Simulation summary

We ran DFT (PBE) on Hf3Ge3N8 in R3 and found that its calculated smallest direct gap is 1.440 eV.
We ran DFT (PBEsol) on Ba2ZrTiO6 (barium zirconium titanium oxide) in Pmm2 (started as Pmm2) and found that its volume is 13.8 Å³/atom.
We ran DFT (PBEsol) on a sheet of Ti3S5Se and found that its mean distance to the nearest neighbour is 2.404 Å, its height between the outermost atoms is 3.033 Å, its lattice constant a is 3.365 Å, its lattice constant b is 17.53 Å and its mean distance from the Ti site to its 6 nearest neighbours is 2.424 Å.
We ran GW (G0W0 from PBE) on Mo2SeTe3 in P3m1 (remark: doubtful) and found that its calculated smallest direct gap is 1.198 eV.
We ran DFT (PBEsol) on Al2NP in P3m1 (on the lattice of Ga2NP) and found that its mean distance to the nearest neighbour is 2.069 Å and its mean distance from the Al site to its first shell of neighbours is 2.154 Å.
We ran DFT (PBE) on LaPb2TaO6 in R-3 (+2.4% shear strain between [11-20] and [0001]) and found that its energy relative to the unstrained cell is 1.344 meV/atom and its shear stress is 1.131 GPa.
When TlAlF4 (thallium aluminum fluoride) in I4/mcm (+0.75% biaxial strain in the (110) plane) is calculated with DFT (PBEsol), the volume is 13.9 Å³/atom. Experiment gives unstrained TlAlF4 (I4/mcm) a volume of 14.11 Å³/atom (diffraction).
When CdSnSb2 (cadmium tin antimonide) in P3m1 (+1% uniaxial strain along [0001]) is calculated with vdW-DF-C09, the density of states within about 0.2 eV of the Fermi level is 0.259 states/eV per atom, the energy relative to the unstrained cell is 0.621 meV/atom and the uniaxial stress, positive in tension is 0.543 GPa.
When LuRh2InBi intermetallic in I4mm is calculated with DFT (LDA), the calculated band gap is 0.00 eV.
We ran MACE-MPA-0 (machine-learned potential) on Ru5Ir intermetallic in R32 and found that its shear modulus (Hill average) is 224.2 GPa, its Young's modulus (Hill average) is 561.3 GPa, its elastic constant C11 is 719.4 GPa, its elastic constant C12 is 219.6 GPa, its elastic constant C13 is 212.4 GPa and its elastic constant C33 is 667.8 GPa.
We ran GW (G0W0 from PBE) on In3P2As in P3m1 (+0.75% biaxial strain in the (0001) plane) and found that its calculated band gap is 0.81 eV.
We ran DFT (PBE) on RbCdGeAs2 in P-1 (-1.2% uniaxial strain along [100]) (remark: doubtful) and found that its hole mass (harmonic mean over directions) is 0.812 m_e.
When Sc2BN3 in P-3m1 is calculated with DFT (PBEsol) (remark: without LO-TO splitting), the highest zone-center phonon is 744 cm-1.
We ran DFT (PBE) on Sr2BiNbO6 (strontium bismuth niobium oxide) in I4/m and found that its formation energy is -2.42 eV/atom.
We ran DFT (PBE) on Cr4Ni2B (chromium nickel boride) in Fd-3m and found that its magnetic moment is 0.00 μB/atom.
When a sheet of Pb2SSe is calculated with DFT (PBEsol) (remark: doubtful), the ionization potential is 4.40 eV.
When cubic RbPbI3 is calculated with DFT (PBEsol), the elastic constant C44 is 2.99 GPa, the Poisson's ratio (Hill average) is 0.321, the longitudinal speed of sound in a polycrystal is 2.389 km/s, the transverse speed of sound in a polycrystal is 1.227 km/s and the elastic Debye temperature is 112.3 K.
We ran GW (G0W0 from PBEsol) on rock-salt KCl in Fm-3m and found that its calculated smallest direct gap is 8.037 eV. When it is measured, the band gap is 8.69 eV.
We ran DFT (r2SCAN) on Cu4In3AlO8 (copper indium aluminum oxide) in P2/m (at 4 GPa) and found that its longest distance from O to its first shell of neighbours is 2.204 Å and its change in volume is -2.662 %.
We ran DFT (PBEsol) on Na2SeCl3I3 in R3m (at 2 GPa) and found that its volume is 29.3 Å³/atom.
When CaSrHg2 intermetallic in Fm-3m is calculated with PET-OMAD-S (machine-learned potential), the volume is 27.9 Å³/atom.
When ZrSSe in P2_1/m is calculated with r2SCAN+D3(BJ), the formation energy is -1.72 eV/atom.
When MgZn3S3Te in P3m1 (+3% uniaxial strain along [11-20], other dimensions held) is calculated with MACE-MPA-0 (machine-learned potential) (remark: without LO-TO splitting), the highest zone-center phonon is 322 cm-1.
We ran DFT (PBE) on Ta2O5 (tantalum oxide) in Cmmm (remark: doubtful) and found that its static dielectric constant is 248.1. When Ta2O5 (phase not stated) is measured, the static permittivity is 25 (bulk material).